DFT results

crystal, space group, case, observed, theory, remark, result
LiLuO₂, I4₁/amd, compare: structure, -, DFT (PBE), -, DFT-PBE energy gap E_g 3.86 eV
CeOF₂, Pna2₁, -, -, r2SCAN meta-GGA, -, density 6.16 g/cm³; formation energy ΔE_cp relative to the most competing phases 51 meV/atom; cohesive energy (E_coh) 5.98 eV atom⁻¹
PbHgF₆, R3̄, -, -, r2SCAN meta-GGA, -, density 6.77 g/cm³; formation energy ΔE_cp relative to the most competing phases -23 meV/atom; cohesive energy (E_coh) 2.97 eV atom⁻¹
TlAlF₄ (thallium tetrafluoroaluminate), C2/c, -, TlAlF4 (P4/mmm): volume 14.23 Å³/atom (diffraction), r2SCAN meta-GGA, -, atomic volume 14 A^3/atom
γ-cobalt orthosilicate, -, -, density 5.17 g/cm³ (spinel), r2SCAN+U+rVV10, -, density 5.19 g/cm³; formation energy ΔE_cp relative to the most competing phases 13 meV/atom
BiCuOTe (bismuth copper oxytelluride), P4/nmm, -, -, "a Pourbaix diagram (r2SCAN, with tabulated energies of ions and oxides)", -, "highest atomic fraction in aqueous or gaseous species (excluding O and H atoms) at pH 1 over the potential range −0.7 to 0.7 V 100 %; volume of oxygen-bearing solid products relative to the original volume at the maximum Pourbaix decomposition energy (pH 1, −0.7 to 0.7 V) 0.0; max. ΔG_pbx (pH 1, −0.7 to 0.7 V) 0.70 eV atom⁻¹"
Ba₂RhO₄, I4/mmm, -, -, r2SCAN meta-GGA, the magnetic order is undecided, magnetic moment 0.2 μB per atom
SrCaMn₂O₂S₂, P3m1, -, -, r2SCAN meta-GGA, -, stabilisation energy of the lowest-energy order found (collinear or non-collinear) with respect to the candidate's own magnetic order 14.4 meV per magnetic atom; energy gain of noncollinear order at fixed geometry 13.4 meV per magnetic atom; angle between moments on the nearest non-collinearly aligned neighbours 120 degrees; energy gain of noncollinear order over the lowest collinear state 12.0 meV per magnetic atom; energy lowering from the most stable planar or collinear to a non-coplanar spin structure 0.0 meV per magnetic atom; stabilization energy of the lowest collinear or noncollinear state relative to the ferromagnet 126 meV per magnetic atom
CoNiP, F4̄3m, -, -, r2SCAN meta-GGA, -, magnetic moment 0.0 μB per atom
CeScNi4, F-43m, -, -, r2SCAN meta-GGA, -, atomic volume 14 A^3/atom
BiMg2VO6, Cmcm, -, -, r2SCAN meta-GGA, -, magnetic moment 0.0 μB per atom
TiBeGe, Pnma, -, -, r2SCAN meta-GGA, -, formation energy from the elements -0.5 eV atom⁻¹